Relaxed structures from a DFT study of Be on Al's site in Y3Al5O12 (Ia-3d)

They can include metastable forms and reference structures, such as a clean host or a free molecule. Learned potentials proposed many of the starting structures, and made any amorphous part.

A periodic cell (Al19BeO48Y12, charge +3), relaxed in r2SCAN with forces of up to 0.26 eV/Å left:
80
Lattice="6.0052 6.0052 -6.0052 6.0052 6.0052 6.0052 6.0052 -6.0052 -6.0052" pbc="T T T"
O 11.65 0.641 -10.22
Al 10.546 0 -9.006
O 13.217 2.445 -8.566
O 9.421 1.222 -8.392
Al 11.987 3.048 -7.445
O 8.429 3.404 -7.207
O 7.758 -0.359 -6.627
O 6.62 -4.196 -6.378
O 11.405 1.767 -6.379
O 12.522 4.262 -6.228
Al 5.997 -5.978 -5.995
Al 8.994 -1.503 -6.009
Y 9.034 1.518 -6.015
Al 9.039 4.52 -5.975
Y 15.039 4.489 -5.994
Al 6.057 -0.077 -5.853
O 6.515 1.744 -5.782
O 10.214 -0.372 -5.419
O 7.782 5.631 -5.398
O 13.765 6.366 -5.381
O 8.39 -2.615 -4.771
O 14.437 2.603 -4.802
O 9.679 3.391 -4.775
Al 5.981 2.958 -4.563
Y 6.01 -3.018 -4.471
Y 12.043 2.849 -4.478
O 6.387 -0.638 -4.167
O 12.374 0.582 -4.223
O 8.637 1.213 -3.655
O 11.507 5.633 -3.668
O 15.428 4.784 -3.616
O 9.287 7.211 -3.589
O 4.788 2.363 -3.402
O 7.209 3.56 -3.442
O 13.242 8.392 -3.337
Al 3.017 -2.99 -3.001
Y 4.486 -0.001 -2.998
Al 7.535 0 -2.999
Y 10.495 0.001 -3.002
Al 3.015 2.99 -3.002
Al 9.012 3.009 -3.013
Y 7.469 6.008 -3.001
Be 10.064 6.003 -3.01
Y 13.655 6.006 -3.004
Al 9.014 9.002 -2.991
O 13.241 3.62 -2.666
O 4.789 -2.364 -2.601
O 10.801 2.386 -2.617
O 2.632 1.214 -2.39
O 9.286 4.802 -2.415
O 11.508 6.362 -2.367
O 8.639 -1.213 -2.348
O 6.386 0.639 -1.833
O 5.645 5.367 -1.787
Y 6.009 3.021 -1.53
Al 12.029 3.025 -1.514
Y 12.045 9.167 -1.528
O 8.39 2.618 -1.231
O 3.608 3.367 -1.216
O 9.682 8.619 -1.228
O 10.215 0.374 -0.585
O 7.782 6.382 -0.604
O 4.257 -0.336 -0.533
O 11.428 4.243 -0.386
Al 6.056 0.079 -0.145
Y 2.995 1.511 0.033
Al 8.995 1.505 0.006
Y 9 4.496 -0.031
Al 5.996 5.982 -0.009
Al 9.041 7.491 -0.029
O 5.422 1.766 0.389
O 6.62 4.2 0.376
O 11.406 10.245 0.375
O 10.263 6.342 0.536
O 9.615 2.64 1.217
Al 6.024 2.983 1.516
O 8.637 4.792 2.392
O 4.796 3.621 2.619
Al 7.511 6.006 3.003
O 6.369 5.426 4.224

A periodic cell (Al39BeO96Y24, charge -1), relaxed in r2SCAN with forces of up to 0.10 eV/Å left:
160
Lattice="0 0 -12.0104 0 12.0104 0 12.0104 0 0" pbc="T T T"
Al 0.005 0.004 -12
Y 3.037 1.488 -11.953
Al 9 1.502 -12.006
Y 9.004 4.503 -12.003
Al 0.001 6.003 -12.008
Al 6.006 6.011 -12.004
Y 3.007 7.505 -12.002
Al 9.004 7.511 -12.008
Al 3.011 10.51 -12.009
Y 8.997 10.515 -11.99
Al 5.983 12.008 -11.97
O 5.401 1.798 -11.654
O 6.609 4.217 -11.643
O 0.604 7.793 -11.645
O 11.408 10.224 -11.642
O 7.782 0.376 -11.405
O 4.216 5.633 -11.411
O 10.222 6.376 -11.407
O 1.793 11.638 -11.414
O 9.611 2.635 -10.795
O 2.399 3.371 -10.79
O 8.4 8.639 -10.794
O 3.607 9.365 -10.806
Y 0.011 2.983 -10.504
Al 5.997 3.001 -10.509
Al 0.008 9.013 -10.51
Y 5.971 9.066 -10.496
O 11.651 0.607 -10.221
O 0.37 5.403 -10.223
O 6.373 6.605 -10.224
O 5.585 11.419 -10.199
O 3.424 1.191 -9.599
O 8.643 4.791 -9.611
O 2.636 7.223 -9.614
O 9.368 10.798 -9.615
O 7.215 2.406 -9.38
O 4.789 3.619 -9.383
O 10.8 8.409 -9.379
O 1.226 9.615 -9.383
Y 1.601 0.001 -9.009
Be 4.505 0.003 -9.008
Y 7.407 -0.001 -9.01
Al 10.509 0 -9.008
Al 3.025 2.963 -9.011
Al 9.003 2.992 -9.005
Al 1.508 6.006 -9.008
Y 4.504 6.006 -9.007
Al 7.504 6.006 -9.008
Y 10.513 6.007 -9.007
Al 3.025 9.049 -9.005
Al 9.004 9.019 -9.012
O 1.226 2.397 -8.633
O 10.8 3.603 -8.638
O 4.788 8.392 -8.633
O 7.215 9.604 -8.636
O 9.367 1.213 -8.402
O 2.636 4.788 -8.402
O 8.643 7.22 -8.405
O 3.421 10.819 -8.415
O 5.585 0.592 -7.818
O 6.373 5.406 -7.792
O 0.37 6.608 -7.793
O 11.651 11.404 -7.795
Y 5.97 2.946 -7.521
Al 0.008 2.998 -7.507
Y 0.01 9.027 -7.512
Al 5.997 9.01 -7.507
O 3.607 2.646 -7.21
O 8.4 3.371 -7.222
O 2.398 8.641 -7.226
O 9.61 9.377 -7.222
O 1.792 0.372 -6.602
O 10.222 5.636 -6.609
O 4.216 6.378 -6.605
O 7.782 11.636 -6.613
O 11.408 1.787 -6.375
O 0.604 4.218 -6.372
O 6.61 7.795 -6.372
O 5.402 10.213 -6.363
Y 3.038 10.523 -6.063
Al 5.982 0.003 -6.046
Al 3.011 1.501 -6.008
Y 8.998 1.496 -6.024
Y 3.008 4.506 -6.015
Al 9.004 4.5 -6.01
Al 0.001 6.008 -6.008
Al 6.006 6 -6.013
Al 3.001 7.514 -6.006
Y 9.005 7.509 -6.014
Al 8.999 10.51 -6.011
Al 0.004 12.007 -6.016
O 6.609 1.783 -5.638
O 5.401 4.213 -5.644
O 11.405 7.797 -5.64
O 0.608 10.225 -5.637
O 4.219 0.376 -5.389
O 7.794 5.636 -5.4
O 1.787 6.378 -5.4
O 10.218 11.64 -5.405
O 2.398 2.636 -4.792
O 9.613 3.368 -4.794
O 3.607 8.646 -4.795
O 8.404 9.374 -4.791
Y 0.003 2.994 -4.506
Al 6.007 3.002 -4.511
Al 0.004 9.012 -4.508
Y 6 9.018 -4.503
O 0.365 0.603 -4.217
O 11.642 5.402 -4.218
O 5.637 6.606 -4.219
O 6.373 11.405 -4.221
O 8.638 1.215 -3.605
O 3.371 4.79 -3.604
O 9.377 7.221 -3.606
O 2.634 10.795 -3.601
O 4.792 2.403 -3.375
O 7.221 3.608 -3.376
O 1.214 8.402 -3.373
O 10.797 9.612 -3.373
Al 1.504 0.001 -3.002
Y 4.505 0 -3.003
Al 7.5 0.001 -3.003
Y 10.506 0.001 -3.003
Al 3.002 2.996 -2.997
Al 9.007 3.001 -3.006
Y 1.505 6.006 -3.003
Al 4.504 6.005 -3.003
Y 7.503 6.005 -3.003
Al 10.509 6.006 -3.003
Al 3.002 9.015 -3.008
Al 9.007 9.011 -3
O 10.796 2.4 -2.632
O 1.214 3.608 -2.634
O 7.221 8.402 -2.63
O 4.792 9.608 -2.63
O 2.635 1.216 -2.403
O 9.377 4.791 -2.4
O 3.371 7.221 -2.402
O 8.638 10.796 -2.4
O 6.372 0.607 -1.785
O 5.637 5.404 -1.787
O 11.642 6.608 -1.788
O 0.365 11.408 -1.789
Al 0.004 3 -1.497
Y 6.002 2.995 -1.504
Y 0.004 9.016 -1.5
Al 6.008 9.009 -1.495
O 8.404 2.637 -1.215
O 3.608 3.365 -1.21
O 9.614 8.643 -1.212
O 2.399 9.375 -1.214
O 10.218 0.371 -0.6
O 1.787 5.632 -0.606
O 7.794 6.375 -0.606
O 4.22 11.636 -0.616
O 0.608 1.787 -0.369
O 11.405 4.214 -0.365
O 5.4 7.798 -0.362
O 6.609 10.228 -0.368
Al 3.001 4.497 0.001

A periodic cell (Al39BeO96Y24, charge +2, atomic moments summing to 0.9 μB), relaxed in r2SCAN with forces of up to 0.17 eV/Å left:
160
Lattice="0 0 -12.0104 0 12.0104 0 12.0104 0 0" pbc="T T T"
Al 12.004 0.009 -11.996
Al 8.963 1.494 -12.004
Al 3.018 4.49 -11.987
Al 0.004 5.996 -12.003
Y 2.994 7.507 -12.001
Al 3.027 10.529 -11.991
Y 8.997 10.501 -12
O 5.396 1.818 -11.735
O 6.605 4.22 -11.633
O 0.608 7.789 -11.628
O 11.43 10.239 -11.622
O 7.711 0.358 -11.397
O 4.22 5.628 -11.374
O 10.232 6.364 -11.395
O 1.843 11.7 -11.339
O 9.593 2.613 -10.791
O 2.488 3.264 -10.767
O 8.397 8.625 -10.796
O 3.671 9.428 -10.764
Al 5.987 2.987 -10.535
Y 11.999 2.977 -10.529
Y 6.041 8.848 -10.515
Al 0.012 9.012 -10.501
O 5.351 11.68 -10.283
O 11.654 0.607 -10.202
O 0.389 5.384 -10.212
O 6.38 6.599 -10.219
O 4.263 0.441 -9.973
O 8.65 4.775 -9.604
O 2.64 7.265 -9.622
O 9.352 10.806 -9.623
O 7.192 2.377 -9.383
O 4.744 3.532 -9.388
O 10.8 8.418 -9.376
O 1.235 9.633 -9.367
Y 7.506 0.035 -8.957
Al 9.01 2.999 -9.008
Al 7.517 5.982 -9.001
Y 10.504 6.002 -9.009
Al 1.481 6.085 -9.016
Y 4.512 6.056 -8.981
Al 3.023 9.024 -8.99
Al 9.01 9.014 -9.013
Y 1.462 11.935 -8.958
Al 10.494 12.005 -9.016
Al 2.951 3.238 -8.948
O 1.304 2.365 -8.67
O 10.828 3.563 -8.655
O 7.165 9.68 -8.692
O 4.804 8.397 -8.635
Be 4.515 11.815 -8.457
O 9.353 1.199 -8.405
O 2.621 4.894 -8.379
O 8.623 7.23 -8.419
O 3.38 10.827 -8.308
O 5.626 0.524 -7.751
O 6.362 5.381 -7.807
O 0.353 6.646 -7.793
O 11.641 11.39 -7.811
Al 0.039 2.98 -7.521
Y 6.001 2.989 -7.513
Al 6.012 9.023 -7.5
Y 11.996 8.988 -7.485
O 3.57 2.599 -7.292
O 8.4 3.363 -7.231
O 2.408 8.642 -7.215
O 9.588 9.379 -7.23
O 1.767 0.361 -6.623
O 10.225 5.634 -6.626
O 4.229 6.385 -6.605
O 7.799 11.637 -6.611
O 11.421 1.776 -6.396
O 0.622 4.215 -6.4
O 6.622 7.796 -6.388
O 5.385 10.21 -6.361
Al 2.981 1.498 -6.022
Y 9.015 1.504 -5.997
Y 3.008 4.524 -5.971
Al 9.009 4.501 -6.018
Al 6.013 6.004 -6.007
Al 12.007 6.004 -6.007
Al 3.008 7.509 -5.996
Y 9.007 7.503 -6.002
Al 9.008 10.504 -5.996
Al 6.015 11.994 -5.987
Al 11.999 12.006 -5.99
Y 2.971 10.489 -5.944
O 5.387 4.209 -5.657
O 6.604 1.782 -5.645
O 11.397 7.794 -5.623
O 0.597 10.22 -5.629
O 4.198 0.37 -5.408
O 7.793 5.633 -5.412
O 1.787 6.375 -5.404
O 10.225 11.637 -5.404
O 2.401 2.644 -4.815
O 9.622 3.374 -4.801
O 3.599 8.629 -4.766
O 8.405 9.375 -4.779
Al 6.006 3.006 -4.518
Y 11.998 3.01 -4.514
Y 6.005 8.994 -4.493
Al 12.002 9.008 -4.486
O 0.363 0.604 -4.216
O 11.64 5.401 -4.224
O 5.643 6.612 -4.218
O 6.378 11.393 -4.238
O 8.652 1.213 -3.631
O 3.371 4.811 -3.629
O 9.377 7.223 -3.595
O 2.625 10.796 -3.597
O 4.781 2.414 -3.388
O 7.227 3.614 -3.395
O 1.213 8.408 -3.354
O 10.793 9.624 -3.354
Y 4.503 0.008 -3.065
Al 1.489 0 -3.005
Y 10.51 0.004 -2.987
Al 2.999 3.032 -3.038
Al 9.008 3.003 -3.011
Y 1.496 6.011 -2.997
Al 4.502 6.021 -3.002
Y 7.515 6.009 -3.002
Al 10.511 6.002 -3
Al 3.001 9.008 -2.979
Al 9.006 9.011 -2.99
Al 7.524 12.004 -3.049
O 1.21 3.615 -2.65
O 10.787 2.394 -2.637
O 7.218 8.421 -2.604
O 4.785 9.623 -2.63
O 2.626 1.235 -2.435
O 9.38 4.783 -2.395
O 3.365 7.221 -2.375
O 8.627 10.801 -2.377
O 6.383 0.621 -1.865
O 5.632 5.398 -1.79
O 11.645 6.601 -1.778
O 0.382 11.424 -1.76
Al 12.002 3.01 -1.519
Y 6.009 3.055 -1.54
Y 0 9.009 -1.491
Al 5.986 9.023 -1.489
O 8.385 2.626 -1.22
O 3.589 3.405 -1.246
O 9.623 8.647 -1.197
O 2.402 9.388 -1.178
O 4.205 11.665 -0.679
O 10.196 0.364 -0.568
O 1.794 5.617 -0.569
O 7.796 6.368 -0.599
O 0.605 1.788 -0.389
O 11.404 4.204 -0.358
O 5.399 7.769 -0.381
O 6.522 10.243 -0.287
Al 6.002 0.06 -0.179
Y 2.976 1.504 -0.188
Y 9.007 4.497 -0.005
Al 6.007 5.982 -0.01
Al 9.021 7.493 0

A periodic cell (Al19BeO48Y12, charge +2, atomic moments summing to 0.9 μB), relaxed in r2SCAN with forces of up to 0.22 eV/Å left:
80
Lattice="6.0052 6.0052 -6.0052 6.0052 6.0052 6.0052 6.0052 -6.0052 -6.0052" pbc="T T T"
O 11.648 0.633 -10.225
Al 10.556 0.001 -9.007
O 13.21 2.453 -8.587
O 9.429 1.219 -8.394
Al 11.988 3.044 -7.465
O 8.424 3.395 -7.207
O 7.756 -0.35 -6.627
O 6.607 -4.188 -6.376
O 11.41 1.775 -6.379
O 12.539 4.263 -6.251
Al 6.006 -5.974 -5.996
Al 9.002 -1.498 -6.011
Y 9.031 1.516 -6.009
Al 9.037 4.525 -5.986
Y 15.042 4.489 -6.004
Al 6.068 -0.075 -5.81
O 6.531 1.743 -5.758
O 10.214 -0.365 -5.417
O 7.791 5.64 -5.425
O 13.763 6.356 -5.382
O 8.398 -2.61 -4.779
O 14.429 2.613 -4.803
O 9.678 3.403 -4.779
Y 6.009 -3.025 -4.473
Y 12.054 2.838 -4.486
Al 5.982 2.962 -4.543
O 6.393 -0.64 -4.155
O 12.368 0.583 -4.218
O 8.645 1.215 -3.651
O 15.434 4.789 -3.616
O 11.496 5.663 -3.626
O 9.269 7.205 -3.607
O 4.784 2.363 -3.391
O 7.205 3.553 -3.422
O 13.228 8.365 -3.323
Al 3.022 -2.98 -2.996
Y 4.473 0.001 -3.002
Al 7.549 0 -3.001
Y 10.491 -0.001 -2.999
Al 3.022 2.982 -3.008
Al 9.006 3.019 -3.012
Y 7.453 6.006 -3
Be 10.004 6.004 -3.003
Y 13.695 6.007 -3.002
Al 9.005 8.992 -2.992
O 13.23 3.647 -2.68
O 4.785 -2.363 -2.612
O 10.806 2.404 -2.626
O 8.645 -1.215 -2.353
O 2.622 1.215 -2.395
O 9.269 4.805 -2.398
O 11.495 6.339 -2.396
O 6.394 0.641 -1.847
O 5.641 5.375 -1.783
Y 6.009 3.027 -1.532
Al 12.026 3.033 -1.511
Y 12.052 9.176 -1.514
O 8.397 2.612 -1.225
O 3.6 3.37 -1.22
O 9.677 8.607 -1.226
O 10.215 0.367 -0.586
O 7.789 6.372 -0.578
O 4.269 -0.344 -0.55
O 11.444 4.27 -0.391
Al 6.069 0.076 -0.193
Y 2.994 1.509 0.034
Al 9.003 1.5 0.008
Y 8.998 4.499 -0.033
Al 6.005 5.977 -0.006
Al 9.037 7.487 -0.017
O 5.438 1.736 0.392
O 6.606 4.189 0.373
O 11.411 10.238 0.377
O 10.274 6.35 0.552
O 9.605 2.638 1.222
Al 6.02 2.974 1.512
O 8.626 4.792 2.397
O 4.801 3.602 2.628
Al 7.505 6.006 3.003
O 6.364 5.424 4.22

A periodic cell (Al19BeO48Y12, charge +2, net moment 1 μB), relaxed in HSE06 with forces of up to 0.50 eV/Å left:
80
Lattice="6.0052 6.0052 -6.0052 6.0052 6.0052 6.0052 6.0052 -6.0052 -6.0052" pbc="T T T"
Al 12.009 0.006 -11.992
O 11.664 0.614 -10.197
Al 10.496 0.012 -9.012
Al 9.004 2.999 -8.98
O 13.301 2.394 -8.644
O 9.346 1.196 -8.375
Al 12.026 3.001 -7.504
O 8.407 3.376 -7.187
O 7.804 -0.384 -6.569
O 6.622 -4.21 -6.397
O 11.423 1.76 -6.398
O 12.544 4.236 -6.312
Al 9.023 -1.516 -5.965
Al 6.014 -0.025 -5.97
Y 9.005 1.51 -5.982
Al 9.034 4.526 -5.993
Y 15.01 4.521 -5.948
O 6.606 1.785 -5.627
O 10.222 -0.371 -5.368
O 13.715 6.355 -5.393
O 7.854 5.702 -5.338
O 8.492 -2.749 -4.754
O 14.404 2.638 -4.811
O 9.684 3.423 -4.77
Y 5.982 -3.043 -4.509
Y 12.039 2.84 -4.514
Al 6.015 3.013 -4.504
O 11.34 5.705 -4.26
O 6.389 -0.629 -4.218
O 12.37 0.596 -4.203
O 10.306 6.432 -3.944
O 8.661 1.258 -3.635
O 15.353 4.827 -3.633
O 4.787 2.433 -3.378
O 7.243 3.639 -3.376
O 13.182 8.386 -3.343
Y 4.491 0.011 -3.069
Al 7.499 0.082 -3.058
Y 10.516 0.06 -2.95
Al 9.029 3.023 -2.985
Al 15.013 3.044 -3.039
Al 8.947 -2.754 -2.929
Y 7.468 5.933 -2.948
Y 13.513 6.043 -2.921
O 13.152 3.689 -2.703
O 4.817 -2.429 -2.648
O 10.805 2.388 -2.631
O 8.61 -1.098 -2.356
O 2.608 1.244 -2.443
Be 10.513 5.789 -2.418
O 9.371 4.816 -2.273
O 6.356 0.662 -1.87
O 5.638 5.383 -1.81
O 11.63 6.515 -1.725
Y 5.997 3.04 -1.52
Al 12.005 3.028 -1.504
Y 12.003 9.004 -1.484
O 9.576 8.631 -1.258
O 8.389 2.628 -1.204
O 3.555 3.407 -1.248
O 4.206 -0.338 -0.689
O 10.2 0.369 -0.561
O 7.777 6.361 -0.604
O 11.391 4.187 -0.33
Al 6.005 0.066 -0.19
Y 2.966 1.504 -0.196
Al 8.962 1.493 0.022
Al 5.99 5.979 0.007
Al 8.999 7.495 -0.013
Y 8.971 4.477 0.059
O 5.395 1.827 0.285
O 6.591 4.216 0.384
O 11.416 10.23 0.37
O 10.204 6.361 0.616
O 9.576 2.607 1.245
Al 5.974 2.99 1.5
O 8.643 4.782 2.427
O 4.742 3.548 2.657
Al 7.5 5.984 3.012
O 6.368 5.401 4.234

A periodic cell (Al19BeO48Y12, net moment 1 μB), relaxed in HSE06 with forces of up to 0.10 eV/Å left:
80
Lattice="6.0052 6.0052 -6.0052 6.0052 6.0052 6.0052 6.0052 -6.0052 -6.0052" pbc="T T T"
O 11.667 0.606 -10.221
Al 10.53 -0.006 -9.017
O 13.227 2.418 -8.624
O 9.366 1.192 -8.408
Al 12.006 3.009 -7.498
O 8.42 3.36 -7.208
O 7.798 -0.366 -6.63
O 6.617 -4.211 -6.378
O 11.416 1.766 -6.386
O 12.574 4.214 -6.313
Al 9.007 -1.508 -6.011
Y 9.017 1.502 -6
Al 9.035 4.511 -6.017
Y 15.018 4.501 -5.991
Al 6.015 6.006 -6.002
O 6.605 1.779 -5.672
O 10.219 -0.372 -5.413
O 7.817 5.639 -5.417
O 13.753 6.361 -5.377
O 8.409 -2.639 -4.792
O 14.416 2.621 -4.797
O 9.696 3.402 -4.801
Y 6.014 -3.016 -4.499
Y 12.061 2.873 -4.501
Al 6.024 2.999 -4.522
O 6.377 -0.597 -4.24
O 12.379 0.585 -4.222
O 11.433 5.5 -4.204
O 8.664 1.224 -3.634
O 15.379 4.794 -3.609
O 9.395 7.208 -3.557
O 4.81 2.404 -3.379
O 7.251 3.595 -3.397
O 13.224 8.4 -3.363
Al 3.005 -2.999 -3.005
Y 4.505 0.008 -3.04
Al 7.521 0.005 -3.04
Y 10.505 -0.019 -2.993
Al 3.015 3.002 -3.001
Al 9.055 3.046 -3.003
Y 7.586 6.005 -3.007
Y 13.501 6.011 -2.952
Al 9.021 8.98 -2.998
Be 10.397 6.062 -2.91
O 13.211 3.628 -2.664
O 4.797 -2.401 -2.638
O 10.822 2.374 -2.643
O 8.64 -1.205 -2.4
O 2.637 1.217 -2.414
O 9.418 4.825 -2.398
O 11.594 6.572 -1.871
O 6.385 0.603 -1.823
O 5.656 5.379 -1.804
Y 6.024 3.022 -1.523
Al 12.016 3.01 -1.506
Y 11.984 8.98 -1.517
O 8.413 2.631 -1.221
O 3.605 3.36 -1.214
O 9.62 8.664 -1.195
O 4.23 -0.356 -0.634
O 10.199 0.359 -0.581
O 7.802 6.364 -0.598
O 11.415 4.202 -0.355
Al 6.001 0.024 -0.082
Y 3.03 1.494 0.045
Al 8.984 1.497 0.013
Y 9.04 4.505 -0.045
Al 6.01 5.976 -0.023
Al 11.993 5.995 -0.047
Al 9.019 7.499 -0.015
O 5.419 1.79 0.341
O 6.616 4.203 0.359
O 11.417 10.218 0.359
O 10.229 6.37 0.591
O 9.601 2.634 1.213
Al 6.009 2.993 1.496
O 8.648 4.793 2.403
O 4.798 3.613 2.625
Al 7.511 5.996 3.011
O 6.363 5.402 4.214

A periodic cell (Al19BeO48Y12, charge -1), relaxed in HSE06:
80
Lattice="6.0052 6.0052 -6.0052 6.0052 6.0052 6.0052 6.0052 -6.0052 -6.0052" pbc="T T T"
O 11.656 0.601 -10.22
Al 10.51 0 -9.009
O 13.234 2.397 -8.635
O 9.364 1.211 -8.408
Al 12.02 2.998 -7.502
O 8.402 3.364 -7.218
O 7.785 -0.374 -6.612
O 6.611 -4.214 -6.368
O 11.41 1.795 -6.364
O 12.612 4.218 -6.367
Al 8.999 -1.507 -6.01
Y 9.003 1.493 -6.017
Al 9.012 4.499 -6.008
Y 15.007 4.512 -5.994
Al 6.011 6.003 -6.003
Al 11.989 6.004 -5.966
O 6.606 1.787 -5.646
O 10.214 -0.369 -5.413
O 7.804 5.638 -5.41
O 13.791 6.38 -5.401
O 8.408 -2.642 -4.79
O 14.408 2.641 -4.795
O 9.61 3.35 -4.808
Y 6.011 -3.015 -4.497
Al 6.014 3.006 -4.51
Y 11.975 3.055 -4.492
O 6.37 -0.601 -4.218
O 12.371 0.595 -4.215
O 11.59 5.419 -4.192
O 8.644 1.215 -3.605
O 15.37 4.794 -3.604
O 9.429 7.193 -3.59
O 4.801 2.409 -3.372
O 7.228 3.607 -3.378
O 13.214 8.412 -3.37
Y 4.506 -0.001 -3.004
Al 7.507 0 -3.003
Y 10.507 0.001 -3.004
Al 9.03 3.043 -3.002
Al 15.008 3.006 -3.001
Y 7.607 6.005 -3.004
Be 10.51 6.009 -3.002
Y 13.412 6.005 -3.004
Al 9.031 8.969 -3.005
O 4.801 -2.41 -2.635
O 10.799 2.388 -2.631
O 13.214 3.599 -2.637
O 8.645 -1.214 -2.402
O 2.643 1.212 -2.408
O 9.426 4.817 -2.415
O 6.369 0.601 -1.789
O 5.651 5.404 -1.793
O 11.59 6.592 -1.816
Y 6.011 3.014 -1.51
Al 12.007 3.001 -1.498
Y 11.975 8.957 -1.515
O 8.407 2.641 -1.217
O 3.604 3.36 -1.208
O 9.61 8.66 -1.199
O 4.215 -0.373 -0.615
O 10.213 0.368 -0.594
O 7.804 6.372 -0.597
O 11.409 4.2 -0.348
Y 9.044 4.516 -0.054
Al 9 1.507 0.003
Al 6.012 6.007 -0.004
Al 11.988 6.006 -0.041
Al 9.012 7.511 0
Y 3.038 1.489 0.052
O 5.403 1.805 0.346
O 6.611 4.214 0.361
O 11.41 10.214 0.357
O 10.22 6.378 0.614
O 9.609 2.645 1.206
Al 6.002 3.004 1.496
O 8.648 4.793 2.407
O 4.794 3.618 2.629
Al 9.003 2.999 2.999
Al 7.507 6.005 3.002
O 6.366 5.409 4.213

A periodic cell (Al19BeO48Y12, net moment 1 μB), relaxed in HSE06 with forces of up to 0.21 eV/Å left:
80
Lattice="6.0052 6.0052 -6.0052 6.0052 6.0052 6.0052 6.0052 -6.0052 -6.0052" pbc="T T T"
O 11.648 0.606 -10.207
Al 10.491 -0.004 -9.003
Al 9.005 2.987 -8.985
O 13.225 2.386 -8.643
O 9.356 1.203 -8.389
Al 12.014 3.003 -7.503
O 8.4 3.366 -7.21
O 7.769 -0.391 -6.602
O 6.598 -4.2 -6.367
O 11.413 1.794 -6.365
O 12.616 4.22 -6.372
Al 8.994 -1.517 -6
Al 12.002 0.006 -6.008
Y 8.995 1.485 -6.026
Al 9.008 4.504 -6.002
Y 15.009 4.512 -5.999
Al 12.001 6.013 -5.981
O 6.608 1.788 -5.635
O 10.207 -0.372 -5.408
O 7.796 5.648 -5.402
O 13.8 6.394 -5.423
O 8.417 -2.671 -4.781
O 14.406 2.635 -4.798
O 9.601 3.35 -4.8
Y 6 -2.994 -4.503
Al 6.034 3.022 -4.503
Y 11.993 3.052 -4.505
O 6.356 -0.628 -4.228
O 12.376 0.598 -4.221
O 11.63 5.447 -4.208
O 8.634 1.184 -3.61
O 15.36 4.797 -3.612
O 9.425 7.128 -3.561
O 4.82 2.426 -3.366
O 7.269 3.645 -3.364
O 13.22 8.413 -3.367
Be 10.627 6.092 -3.053
Y 4.516 0.013 -2.988
Al 7.496 -0.029 -3.01
Y 10.51 -0.034 -3.013
Al 9.016 2.937 -3.035
Al 15.011 3.009 -3.007
Y 13.436 6.005 -3.006
Y 7.502 6.062 -3.016
Al 9.029 8.965 -2.991
O 4.796 -2.406 -2.634
O 10.788 2.391 -2.649
O 13.211 3.595 -2.642
O 9.589 4.805 -2.48
O 8.641 -1.228 -2.406
O 2.646 1.215 -2.403
O 6.378 0.612 -1.799
O 5.638 5.403 -1.792
O 11.61 6.61 -1.822
Y 6.004 3.022 -1.501
Al 11.996 3 -1.51
Y 11.986 8.967 -1.504
O 8.448 2.699 -1.219
O 3.599 3.366 -1.212
O 9.609 8.655 -1.201
O 4.214 -0.373 -0.614
O 10.219 0.373 -0.606
O 7.809 6.35 -0.626
O 11.335 4.213 -0.4
Y 3.034 1.488 0.021
Al 9.012 1.517 -0.012
Al 11.974 6.012 -0.043
Al 9.007 7.506 -0.009
Y 8.968 4.512 0.116
O 5.397 1.809 0.342
O 6.606 4.216 0.378
O 11.421 10.225 0.365
O 10.204 6.37 0.623
O 9.606 2.627 1.231
Al 5.998 2.992 1.504
O 8.643 4.793 2.414
O 4.788 3.593 2.636
Al 7.504 6.017 3.008
O 6.366 5.409 4.21
Al 6.006 6.007 5.997

A periodic cell (Al19BeO48Y12, net moment 1 μB), relaxed in HSE06 with forces of up to 0.21 eV/Å left:
80
Lattice="6.0052 6.0052 -6.0052 6.0052 6.0052 6.0052 6.0052 -6.0052 -6.0052" pbc="T T T"
O 11.656 0.614 -10.209
Al 10.509 0.002 -9.005
O 13.25 2.391 -8.628
O 9.354 1.2 -8.406
Al 12.025 2.999 -7.501
O 8.395 3.374 -7.226
O 7.762 -0.361 -6.603
O 6.607 -4.203 -6.374
O 11.418 1.785 -6.372
O 12.605 4.22 -6.357
Al 6.004 -5.987 -5.995
Al 8.994 -1.505 -6.007
Y 9.007 1.501 -6.025
Al 9.003 4.505 -6.015
Y 15.011 4.504 -6.013
Al 11.985 6.015 -5.991
Al 6.012 -0.025 -5.896
O 6.622 1.798 -5.629
O 10.203 -0.364 -5.412
O 7.795 5.643 -5.412
O 13.787 6.375 -5.4
O 8.41 -2.647 -4.786
O 14.411 2.637 -4.803
O 9.614 3.355 -4.82
Y 6.009 -3.028 -4.489
Al 6.013 3.016 -4.497
Y 11.991 3.01 -4.503
O 6.38 -0.618 -4.167
O 12.369 0.602 -4.219
O 11.57 5.441 -4.199
O 8.645 1.212 -3.6
O 15.367 4.801 -3.616
O 9.426 7.166 -3.629
O 4.8 2.408 -3.366
O 7.23 3.617 -3.367
O 13.205 8.388 -3.355
Be 10.313 5.858 -3.337
Y 13.471 5.978 -3.069
Y 4.503 -0.005 -2.972
Al 7.522 0.001 -2.969
Y 10.503 0.005 -3.005
Al 9.027 3.026 -3.013
Al 15.013 3.005 -3.009
Y 7.561 6.011 -2.988
Al 9.044 8.966 -3.005
Al 15.008 8.995 -3.005
O 4.8 -2.416 -2.631
O 10.802 2.395 -2.637
O 13.213 3.617 -2.649
O 9.44 4.825 -2.491
O 8.655 -1.221 -2.381
O 2.636 1.215 -2.41
O 6.374 0.608 -1.777
O 5.647 5.4 -1.791
O 11.729 6.651 -1.664
Y 6.008 3.019 -1.502
Al 12.003 3.02 -1.501
Y 12.018 9.086 -1.494
O 8.42 2.66 -1.217
O 3.588 3.375 -1.219
O 9.646 8.628 -1.207
O 4.206 -0.365 -0.616
O 10.212 0.371 -0.596
O 7.814 6.357 -0.597
O 11.408 4.213 -0.336
Y 3.012 1.503 0.01
Al 8.999 1.509 -0.002
Y 9.033 4.506 -0.02
Al 6.007 5.998 -0.003
Al 9.022 7.502 0.002
O 5.395 1.806 0.344
O 6.609 4.211 0.373
O 11.409 10.235 0.377
O 10.233 6.371 0.622
O 9.601 2.637 1.214
Al 5.997 2.992 1.503
O 8.645 4.79 2.402
O 4.8 3.616 2.641
Al 7.506 6.008 2.993
O 6.369 5.416 4.215
